MACE-MPA-0 (machine-learned potential) predicts that ordered In0.125Ga0.375Al0.5P [R3m] has a C44 of 35.21 GPa, a VRH Poisson's ratio of 0.295, a Vickers hardness predicted by an empirical model of 6.164 GPa, an aggregate compressional wave velocity VP of 6.536 km/s, a polycrystalline transverse sound velocity of 3.526 km/s and a θD^el of 421.5 K.

TASK gives CSi2 [P2/m] a near-Fermi-level density of states (DOS, window half-width ≈ 0.4 eV) of 0.138 states/eV per atom.

DFT-PBEsol predicts that Mg3Zn3HfO8 [C2/m] has a formation energy per atom of -2.25 eV per atom.

SevenNet-l3i5+D3(BJ) (machine-learned potential) predicts that CdGa2HfO6 [P-3m1] has an average volume per atom of 11.9 Å^3/atom.

SCAN predicts that D022 tantalum trialuminide (under biaxial strain of -1% in the (001) plane) has an average volume per atom of 15.2 Å^3/atom. Experimentally, unstrained TaAl3 (I4/mmm) has a volume of 15.75 Å³/atom (293 K, diffraction).

HSEsol predicts that Ti2NiPdGa2 [P-6m2] (pressurized to 12 GPa) (remark: without LO-TO splitting) has a maximum zone-center phonon frequency (no LO-TO splitting) of 362 cm^-1.

DFT-PBEsol gives MgCuGaSe3 [Cm] (remark: doubtful: the gap is so narrow that the bands may be inverted) a hole effective mass mh* harmonically averaged over directions of 0.160 m_0.

DFT (r2SCAN) predicts that ordered Mg0.5Cd1.5Rh2Ge [Cm] has a mean nearest-neighbour (NN) distance of magnesium for a coordination number of 6 of 2.851 angstrom and a mean nearest-neighbour (NN) distance of cadmium for a coordination number of 6 of 2.852 angstrom.

PET-OMat-S (machine-learned potential) predicts that 33R-SiC [R3m] (-1% biaxial strain in the (11-20) plane) has a strain energy per atom of 3.631 meV per atom and a ⟨σ∥⟩ (tension positive) of -5.554 GPa.

MS2 predicts that HfCuAl5 [P4/mmm] has a near-Fermi-level density of states (DOS, window half-width ≈ 0.2 eV) of 0.479 states/eV per atom.

CHGNet 0.3.0 (machine-learned potential) predicts that Rb2VCl3F [Immm] (+1.6% uniaxial strain along [001]) (remark: not the ground state) has an average volume per atom of 27.5 Å^3/atom.

PET-MAD-S 1.6 (machine-learned potential) predicts that Mo2RhCo [Pmmm] (+1.2% uniaxial strain along [001]) has an average volume per atom of 13.8 Å^3/atom.

DFT (r2SCAN) gives Pt2NiIn [P4/mmm] a formation energy per atom of -0.36 eV per atom.

DFT-PBEsol gives BaPd2Sn [R-3m] a θD^el of 200.9 K.

DFT-PBEsol gives Ir4As4TeSe3 [R3] a formation energy per atom of -0.50 eV per atom.

DFT-PBEsol gives Ru3Pt [Pm-3m] an average volume per atom of 13.7 Å^3/atom.

DFT (r2SCAN) gives langasite-type Ca3Ga3Si2TaO14 a formation energy per atom of -2.91 eV per atom.

SevenNet-l3i5 (machine-learned potential) gives NbTiMo4 [Cmmm] a VRH shear modulus G of 41.97 GPa, a Young's modulus (Voigt–Reuss–Hill average) of 118.1 GPa, a VRH Poisson's ratio of 0.407, an aggregate compressional wave velocity VP of 5.474 km/s, a polycrystalline transverse sound velocity of 2.172 km/s and a θD^el of 288.9 K.

MACE-MPA-0 (machine-learned potential) predicts that YCu6Sb [P4/mmm] (remark: doubtful: the cell is unstable against strain in DFT) has a bulk modulus of 90 GPa.

hybrid DFT (HSE06) predicts that Ca3HgF8 [Pm-3m] has a computed band gap of 5.12 eV.

DFT (r2SCAN) predicts that MgCd2PClI2 [Pm] (on the lattice of MgCd2AsClI2) has an average nearest-neighbour interatomic distance of 2.596 angstrom and an average P-site bond length (4 nearest neighbors) of 2.485 angstrom.

r2SCAN+SOC predicts that Ga5AlPN5 [P3m1] has an average volume per atom of 12.5 Å^3/atom.

hybrid DFT (HSE06) gives ordered Mg2Ta0.5Nb0.5N3 [Cm] (pressurized to 2.5 GPa) a computed band gap of 2.78 eV.

DFT-PBEsol predicts that NbMoGe4 [C2/m] (remark: without LO-TO splitting) has a maximum zone-center phonon frequency (no LO-TO splitting) of 253 cm^-1.

DFT (r2SCAN) gives Ti6Ga2BC [Fm-3m] a formation energy per atom of -0.61 eV per atom.

rigid-ion Morse (force field) gives delafossite ScCuO2 [R-3m] (+1.5% biaxial strain in the (11-20) plane) a lowest zone-centre optic mode frequency (negative when imaginary) of 37.70 cm^-1.

hybrid DFT (HSE06) predicts that Y3Ag3ZrTe8 [R-3m] (cell parameters taken from Y3In3ZrTe8) has a computed minimum vertical band gap of 1.134 eV.

DFT-PBEsol gives CaAu2Sn2 [I4/mmm] a lowest zone-centre optic mode frequency (negative when imaginary) of -43.24 cm^-1.

SevenNet-0 (machine-learned potential) gives TaCu2 [I4/mmm] (remark: doubtful: it relaxed to a cell whose proportions differ from the given one's by over 8%) an average volume per atom of 14.1 Å^3/atom.

PET-OMAD-S (machine-learned potential) gives KBaSeBr [P4/mmm] (remark: without LO-TO splitting) a maximum zone-center phonon frequency (no LO-TO splitting) of 121 cm^-1.

DFT (r2SCAN) gives Cu2GaS3 [Cm] a computed band gap of 0.00 eV.

DFT (r2SCAN) gives Zr3Sc3Ru2Rh4 [I4/mmm] (remark: without LO-TO splitting) a maximum zone-center phonon frequency (no LO-TO splitting) of 293 cm^-1.